When Ag2Ge4O9 [Pca2_1] is calculated with r²SCAN, the conduction-band effective mass is 0.31 m_0.
When intermetallic Fe9Co2Mn [P4/mmm] is calculated with TASK, the net magnetization is 2.71 μB/atom.
We ran SCAN+rVV10 on Ru3Ge [Fm-3m] (remark: doubtful) and found that its ΔH_f is 0.14 eV atom⁻¹.
We ran r²SCAN on calcium gold copper arsenide (Ca2AuCu4As3) [P-4m2] (+1.2% (001) biaxial strain) and found that its cell volume per atom is 17.9 Å3/atom.
We ran HSE06 on scandium nickel vanadium oxide (Sc2NiVO6) [R3] and found that its calculated energy gap is 0.00 eV.
We ran PBEsol on manganese tantalum selenide (MnTa2Se4) [C2/m] and found that its ΔH_f is -0.68 eV atom⁻¹.
When InKP2S7 [C2] (external pressure of 2 GPa) is calculated with r²SCAN+D3(BJ), the cell volume per atom is 22.9 Å3/atom. Measurements on InKP2S7 (C2) at ambient pressure find a volume of 24.74 Å³/atom (diffraction).
When Ni2LaAsN [Cmcm] ([001]–[010] shear strain: +3%) is calculated with r²SCAN, the mean nearest-neighbour distance is 2.158 Å, the min. Ni–1NN distance is 1.954 Å and the distance from nickel to the furthest atom in its first coordination sphere is 1.957 Å.
We ran PBEsol on Ga4InP3Sb2 [Imm2] and found that its ΔH_f is -0.19 eV atom⁻¹.
We ran RPA@r²SCAN on intermetallic Nb2Cr3 [I4/mmm] and found that its ΔH_f is 0.06 eV atom⁻¹.
We ran HSE06 on Cd3Mg3S4Se2 [P3m1] (+3% (0001) biaxial strain) and found that its cell volume per atom is 26.0 Å3/atom.
When In5AsAlP7 [R3m] is calculated with r²SCAN, the ρ_calc is 4.324 g cm⁻³, the mean nearest-neighbour distance is 2.481 Å, the a is 4.192 Å, the unit cell dimension c is 67.60 Å and the mean distance d_avg of the 4 nearest atoms from the As site is 2.403 Å.
We ran r²SCAN on CdZnHgBeS4 [Cm] and found that its hole conductivity effective mass (directional harmonic mean) is 0.403 m_0.
When GeTeF6 [R-3] is calculated with CHGNet 0.3.0 (machine-learned potential), the cell volume per atom is 18.2 Å3/atom.
We ran PET-OMat-S (machine-learned potential) on TiNbNi2Cd2 [P-3m1] and found that its G_Hill is 45.51 GPa, its E_Hill is 122.7 GPa, its C11 is 204.5 GPa, its C12 is 123.2 GPa, its C13 is 70.65 GPa and its C33 is 271.5 GPa.
When calcium chromium vanadium oxide (Ca2CrVO6) [C2/m] (lattice fixed to that of Ca2CrTaO6) is calculated with HSE06, the net magnetization is 0.30 μB/atom.
We ran PBEsol on intermetallic WFeNi6 [P4/mmm] (external pressure of 5 GPa) and found that its cell volume per atom is 10.9 Å3/atom.
We ran PBEsol on Cu2STe [R3m] (external pressure of 4.5 GPa) and found that its cell volume per atom is 19.0 Å3/atom.
We ran r²SCAN on zinc tin arsenide (Zn2SnAs3) [Cc] and found that its cell volume per atom is 24.1 Å3/atom.
We ran RPA@r²SCAN on strontium calcium oxide (SrCaO4) [C2] and found that its ΔH_f is -2.17 eV atom⁻¹.
When PtZn7Ni [Fmm2] is calculated with WC, the cell volume per atom is 13.1 Å3/atom.
We ran HSE06 on Al3In4P5As2 [R3m] (+2% [11-20] uniaxial strain) and found that its unit cell dimension c is 69.83 Å, its ρ_calc is 4.128 g cm⁻³, its mean nearest-neighbour distance is 2.455 Å, its min. As–1NN distance is 2.443 Å, its distance from arsenic to the furthest atom in its first coordination sphere is 2.641 Å and its average lateral strain is -0.507 %.
When intermetallic UCu5 [F-43m] is calculated with PET-MAD-S 1.6 (machine-learned potential), the ΔH_f is 0.11 eV atom⁻¹.
We ran PBEsol on hafnium chromium nitride (Hf5Cr2N3) [R-3m] and found that its cell volume per atom is 14.0 Å3/atom.
We ran EAM (force field) on intermetallic Co3Ni7 [Amm2] (+1% [100] uniaxial strain) and found that its cell volume per atom is 11.7 Å3/atom.
We ran LDA on intermetallic TaRhCoPt [Pmmm] (-1% [001] uniaxial strain) and found that its cell volume per atom is 13.4 Å3/atom.
When SnHf2SSe5 [P3m1] (+2% (0001) biaxial strain) is calculated with MGGAC, the calculated direct band gap is 1.972 eV.
When BClBrI [P2_1/m] (+0.5% (010) biaxial strain) is calculated with HSE06+D3, the calculated direct band gap is 4.721 eV.
We ran r²SCANh on C6H6S6 [P2_1/c] and found that its calculated energy gap is 3.23 eV.
We ran r²SCAN on 21H-SiC [P3m1] (+3% biaxial strain in the (0001) plane, other dimensions held) and found that its static dielectric constant ε_0 is 10.2. Experiment gives unstrained SiC (phase not stated) a static permittivity of 9.72 (single crystal, infrared Lorentz oscillator parameter).
When Pb4HgS5 [R-3m] is calculated with r²SCAN, the cell volume per atom is 25.4 Å3/atom.
We ran r²SCAN on ruthenium silver fluoride (RuAgF6) [P-31c] (external pressure of 5 GPa) and found that its net magnetization is 0.38 μB/atom.